orthorhombic Ti3Nb2VN6 [Pmm2], W dopant on a Nb site (site 1 of 2), 1 out of 8 by r²SCAN => cell length a 3.018 Å, lattice parameter b 4.287 Å, lattice constant c 9.125 Å, average of the 6 shortest interatomic distances from the doping site 2.168 Å, relative variation of the volume per atom 0.549 %
tetragonal Pt12Ni3Cu [P4/mmm], Ag dopant on a Pt site (site 3 of 5), 8.33% Ag substitution by GGA-PBEsol => cell length a 3.838 Å, lattice constant c 15.33 Å, average of the 12 shortest interatomic distances from the doping site 2.727 Å, relative variation of the volume per atom 0.594 %
orthorhombic ZrSSe [Pmn21], Te dopant on a S site (site 2 of 2), 12.5% Te substitution by r2SCAN+D3(BJ) => cell length a 3.754 Å, lattice parameter b 6.495 Å, lattice constant c 12.43 Å, average of the 3 shortest interatomic distances from the doping site 2.890 Å, relative variation of the volume per atom 2.816 %
orthorhombic Ta2Zn3Al3 [Pmmm] by r²SCAN => cell length a 3.925 Å, lattice parameter b 3.958 Å, lattice constant c 7.762 Å
tetragonal Ti3Fe2Cu [P4/mmm] by r²SCAN => cell length a 2.938 Å, lattice constant c 9.198 Å, mass per unit volume 6.668 g/cm^3, average nearest-neighbor distance 2.562 Å, average bond length from Ti to its 8 closest atoms 2.583 Å
MgInAlTe4 [I-4], Pb substituting for In, 1 in 5 by r²SCAN => cell length a 6.228 Å, lattice constant c 12.47 Å, average of the 4 shortest interatomic distances from the doping site 3.014 Å, relative variation of the volume per atom 0.727 %
tetragonal tetraberyllium boride [P4/nmm], Zn dopant on a Be site (11-fold site), 12.5% Zn substitution by r²SCAN => cell length a 3.416 Å, lattice constant c 7.308 Å, average of the 11 shortest interatomic distances from the doping site 2.300 Å, relative variation of the volume per atom 8.554 %
monoclinic ordered PbS0.4Se0.4Te0.2 [Cm], Sn dopant on a Pb site (next to 3 S and 3 Se), 1 out of 15 by r²SCAN (remark: doubtful: the cells may differ in a second way, such as a distortion that only some of them made, so their differences needn't come from the stated change) => cell length a 7.594 Å, lattice parameter b 4.356 Å, lattice constant c 17.92 Å, average of the 6 shortest interatomic distances from the doping site 3.033 Å, relative variation of the volume per atom 0.159 %
triclinic BaPd2SnSb [P-1], Ca dopant on a Ba site, 1 out of 6 by GGA-PBEsol => cell length a 4.639 Å, lattice parameter b 4.643 Å, lattice constant c 10.80 Å, average of the 18 shortest interatomic distances from the doping site 3.583 Å, relative variation of the volume per atom -1.273 %
monoclinic tritin tetroxide [P21/c], Cu dopant on a Sn site (6-fold site), 1 out of 12 by r2SCAN+rVV10 => cell length a 7.874 Å, lattice parameter b 4.742 Å, lattice constant c 5.778 Å, average of the 6 shortest interatomic distances from the doping site 2.013 Å, relative variation of the volume per atom -4.849 %
α-rhombohedral boron by HSE => cell length a 4.878 Å, lattice constant c 12.49 Å [lab value: a = 4.908, c = 12.567 Å (α-rhombohedral)]
B5P2AsSb2 [P1] by HSE => cell length a 4.850 Å, lattice parameter b 5.910 Å, lattice constant c 5.952 Å, mass per unit volume 5.076 g/cm^3, average nearest-neighbor distance 2.030 Å, average bond length from Sb to its 4 closest atoms 2.237 Å
ZnAs2 [P21/c] by r²SCAN => cell length a 9.260 Å, lattice parameter b 7.698 Å, lattice constant c 8.023 Å, cell angle beta (conventional cell) 102.5 deg [lab value: a = 9.287, b = 7.691, c = 8.01 Å (X-ray diffraction, on the paper's own axes)]
Cr3Si-type V3As, Zr dopant on a vanadium site, 1 out of 24 by r²SCAN => cell length a 4.741 Å, average of the 14 shortest interatomic distances from the doping site 2.807 Å, relative variation of the volume per atom 2.385 %
trigonal Hf2Zr3CrN6 [P-3m1], Ti dopant on a Zr site (site 2 of 2), 1 out of 9 by GGA-PBEsol => cell length a 3.168 Å, lattice constant c 15.13 Å, average of the 6 shortest interatomic distances from the doping site 2.192 Å, relative variation of the volume per atom -1.102 %
tetragonal Au6Si [P4/mmm], Cu dopant on an Au site (site 2 of 3), 1 out of 24 by r²SCAN => cell length a 4.182 Å, lattice constant c 6.980 Å, average of the 12 shortest interatomic distances from the doping site 2.879 Å, relative variation of the volume per atom -1.057 %
tetragonal Y2PtCu4Ga3 [P-4m2] by r²SCAN => cell length a 4.019 Å, lattice constant c 10.41 Å
Fe3Ge [Pm-3m], Co substituting for Ge, 1 in 8 by r²SCAN => cell length a 3.650 Å, average of the 12 shortest interatomic distances from the doping site 2.571 Å, relative variation of the volume per atom -1.262 %
monoclinic ordered MgTe0.5S2.5 [C2/c] by r²SCAN => cell length a 12.09 Å, lattice parameter b 6.686 Å, lattice constant c 8.870 Å, mass per unit volume 3.188 g/cm^3, average nearest-neighbor distance 2.397 Å, cell angle beta (conventional cell) 102.1 deg
M'-yttrium tantalate [P2/c], Au dopant on a Ta site, 1 out of 4 by HSE => cell length a 5.081 Å, lattice parameter b 5.569 Å, lattice constant c 5.325 Å, average of the 6 shortest interatomic distances from the doping site 1.990 Å, relative variation of the volume per atom 1.807 %
orthorhombic Ca2Cu4AlGe3 [C222], Ag dopant on a Cu site (site 3 of 3), 1 out of 12 by r²SCAN => cell length a 5.734 Å, lattice parameter b 5.738 Å, lattice constant c 10.56 Å, average of the 5 shortest interatomic distances from the doping site 2.613 Å, relative variation of the volume per atom 1.692 %
Pt3Pd7 [P-1] by r²SCAN => cell length a 3.926 Å, lattice parameter b 5.522 Å, lattice constant c 7.317 Å
cubic LiCu2Si [Fm-3m] by r²SCAN => cell length a 5.702 Å [lab value: a = 5.776 Å (diffraction)]
Ba3Ir4Ge4 [I-42m], Co substituting for Ir, 1 in 12 by r²SCAN => cell length a 7.850 Å, lattice constant c 7.850 Å, average of the 7 shortest interatomic distances from the doping site 2.613 Å, relative variation of the volume per atom -0.561 %
rhombohedral Mg2Zn5S6Se [R3m] by r²SCAN => cell length a 3.891 Å, lattice constant c 66.97 Å
rhombohedral Hf3Zr2V3N8 [R3m], C dopant on a N site (site 3 of 8), 12.5% C substitution by GGA-PBEsol => cell length a 3.115 Å, lattice constant c 59.88 Å, relative variation of the volume per atom 0.451 %
orthorhombic TiTa4NbC6 [Pmm2], Sn dopant on a Nb site, 1 out of 4 by r²SCAN => cell length a 3.149 Å, lattice parameter b 4.462 Å, lattice constant c 9.447 Å, average of the 6 shortest interatomic distances from the doping site 2.258 Å, relative variation of the volume per atom 0.728 %
WC-type hafnium monosulfide, Cl dopant on a S site, 1 out of 18 by r²SCAN => cell length a 3.392 Å, lattice constant c 3.438 Å, average of the 6 shortest interatomic distances from the doping site 2.646 Å, relative variation of the volume per atom 0.060 %
triclinic Pb3SSe2 [P-1], As dopant on a Se site (site 1 of 2), 1 out of 8 by r²SCAN => cell length a 4.289 Å, lattice parameter b 7.436 Å, lattice constant c 11.42 Å, average of the 6 shortest interatomic distances from the doping site 2.973 Å, relative variation of the volume per atom -1.324 %
orthorhombic ordered In0.375Ga0.625P0.625As0.375 [Pmm2] by r²SCAN => cell length a 4.016 Å, lattice parameter b 4.023 Å, lattice constant c 22.93 Å
tetragonal MgPd7As2Te2 [I4/mmm] by r²SCAN => cell length a 3.944 Å, lattice constant c 29.42 Å
tetragonal Pt9In2Bi [P4/mmm], Sn dopant on a Bi site, 1 out of 4 by r²SCAN => cell length a 4.039 Å, lattice constant c 12.15 Å, average of the 12 shortest interatomic distances from the doping site 2.853 Å, relative variation of the volume per atom -0.633 %